Calculated properties

[GGA-PBE] ZrTiO4 (I41/a), (001) surface, 5.2 Å film: ionisation energy = 7.4 eV
[GGA-PBE] Na2CuInP2(001) surface (P-4m2), 7.1 Å film: ionisation energy = 2.2 eV
[GGA-PBEsol] Ga2NP(11-20) surface (R3m), 7.1 Å film: ionisation energy = 5.4 eV
[GGA-PBEsol] SiGe(001) surface (C2/m), 13.4 Å film, hydrogen-capped: ionisation energy = 4.7 eV
[PBE0@PBE] CdZnCl4 (P2/m), two-dimensional structure, 2 layers: ionisation energy = 9.2 eV
[PBE+D3(BJ)] Pt3Se5S (R3), sheet, 1 layer (remark: doubtful): ionisation energy = 5.9 eV
[HSE] PbZnO2 (P4mm), two-dimensional structure, 1 layer (remark: doubtful): ionisation energy = 4.9 eV
[GGA-PBE] In2Ga3As5(11-20) surface (R3m), 8.2 Å film: ionisation energy = 4.8 eV
[HSE06@PBE] gamma-gallium monoselenide, two-dimensional structure, 2 layers: ionisation energy = 5.8 eV; vs expt.: GaSe (phase not stated): ionisation energy 5.4 eV
[HSE] GaAlNP(11-20) surface (P3m1), 5.3 Å film: ionisation energy = 6.0 eV
[BLYP] cubic scandium(III) nitride(001) surface, 9.0 Å film: ionisation energy = 3.3 eV
[HSEsol] MgCdS2(11-20) surface (R3m), 8.1 Å film: ionisation energy = 7.0 eV
[LAK] lonsdaleite (C) (P63/mmc), (0001) surface, 18.7 Å film, hydrogen-capped: ionisation energy = 3.2 eV
[PBE+D3(BJ)] Bi3SbTe6 (Pm), two-dimensional structure, 3 layers (remark: doubtful): ionisation energy = 4.9 eV
[GGA-PBE] Cd5S3Se2(11-20) surface (R3m), 8.4 Å film: ionisation energy = 5.9 eV
[PBEsol+D3(BJ)] SnSSe (P63mc), two-dimensional structure, 2 layers (remark: doubtful): ionisation energy = 6.3 eV
[PBE0@PBE] wurtzite ZnS (P63mc), (10-10) surface, 16.7 Å film: ionisation energy = 7.2 eV; vs expt.: ZnS (phase not stated): ionisation energy 7.5 eV
[PBE+U] titanium(IV) oxide-II(001) surface (Pbcn), 7.3 Å film: ionisation energy = 6.4 eV; vs expt.: TiO2 (P42/mnm): ionisation energy 7.36 eV (single crystal, (001) face, photoelectron spectroscopy)
[PBE+D4] beta-tellurium(VI) oxide(11-20) surface, 7.6 Å film: ionisation energy = 8.6 eV
[GGA-PBE] InGa4AlN6(010) surface (Cm), 14.7 Å film: ionisation energy = 6.0 eV
[DFT-LDA] ZrSn3S8 (P2/m), sheet, 1 layer: ionisation energy = 6.6 eV
[GGA-PBE] Ga2Al3As4Sb(11-20) surface (R3m), 4.1 Å film: ionisation energy = 5.3 eV
[HSE06@PBE] β-trigermanium tetranitride(0001) surface, 6.2 Å film: ionisation energy = 7.0 eV
[PBE+D3(BJ)] Ga2TeSe (P3m1), two-dimensional structure, 1 layer (remark: doubtful): ionisation energy = 5.4 eV